{"compound": "Ge1 Ir1 Zn2", "space_group": "P63/mmc, No. 194", "method": "LDA", "DOS within ~0.2 eV of E_F [states/eV per atom]": 0.198}
{"compound": "BaAsSi", "space_group": "P-6m2", "method": "PET-OMat-S (machine-learned potential)", "frequency of the lowest Γ-point optical mode (negative values denote imaginary frequencies) [1/cm]": 91.89}
{"compound": "Co3 Te4 V1", "space_group": "P-43m, No. 215", "method": "PET-OMat-S (machine-learned potential)", "heat of formation [eV per atom]": -0.06}
{"compound": "Li2 Na1 O6 V3", "space_group": "Cm, No. 8", "method": "GGA-PBEsol", "frequency of the lowest Γ-point optical mode (negative values denote imaginary frequencies) [1/cm]": 212.7}
{"compound": "Ca1 La2 O6 Zr1", "space_group": "R3, No. 146", "method": "GGA-PBEsol", "bulk modulus B [GPa]": 112}
{"compound": "Ni1 Pt1 Ti1 Zn1", "space_group": "I-4m2, No. 119", "method": "HSE", "DOS within ~0.2 eV of E_F [states/eV per atom]": 0.099}
{"compound": "B2 RhAl", "space_group": "Pm-3m", "system": "-2% biaxial strain in the (110) plane", "method": "rev-vdW-DF2", "frequency of the lowest Γ-point optical mode (negative values denote imaginary frequencies) [1/cm]": 262.5}
{"compound": "PbO2", "space_group": "Pnnm", "experimental value": "PbO2 (P42/mnm): volume 13.88 Å³/atom (diffraction)", "method": "HISS", "mean atomic volume [Å³/atom]": 13.4}
{"compound": "B2 Cl3 I3", "space_group": "Pm, No. 6", "method": "SCAN", "calculated smallest direct gap [eV]": 3.623}
{"compound": "Cu1 P2 Si1", "space_group": "I-42d, No. 122", "method": "PET-MAD-S 1.6 (machine-learned potential)", "elastic constant C44 [GPa]": 32.06, "Poisson's ratio (Voigt–Reuss–Hill average)": 0.372, "longitudinal acoustic velocity (polycrystalline average) [km s⁻¹]": 5.951, "transverse sound velocity v_t of the polycrystalline aggregate [km s⁻¹]": 2.690, "θ_D from elastic constants [K]": 346.8}
{"compound": "In3 N1 P2", "space_group": "Imm2, No. 44", "method": "GGA-PBEsol", "mean atomic volume [Å³/atom]": 21.6}
{"compound": "Cu2 Hg1 S2 Se2 Sn1", "space_group": "Fmm2, No. 42", "method": "GGA-PBEsol", "frequency of the lowest Γ-point optical mode (negative values denote imaginary frequencies) [1/cm]": 37.27, "lattice thermal conductivity at room temperature, averaged over x, y and z [W/mK]": 2.155, "isotropic average of the lattice thermal conductivity tensor at room temperature in the absence of isotopic disorder [W/mK]": 2.167}